DFT results

We ran LDA (VWN) on cubic NiSc (Pm-3m, No. 221) (4 GPa) and found that its density of states within about 0.2 eV of the Fermi level is 0.627 states/eV per atom and its mean Fermi velocity is 6.240 10⁵ m/s. When cubic Pb$_3$Cd (Pm-3m, No. 221) is calculated with DFT (PBEsol), the volume is 28.2 Å³/atom. We ran DFT (LDA) on tetragonal GaInN$_2$ (P-4m2, No. 115) and found that its calculated smallest direct gap is 0.503 eV. Experiment gives In0.5Ga0.5N (alloy, wurtzite, P63mc) a band gap of 1.75 eV (film, 295 K, optical absorption). When rhombohedral MgGeN$_2$ (R-3m, No. 166) is calculated with SevenNet-l3i5 (machine-learned potential), the formation energy is -0.37 eV/atom.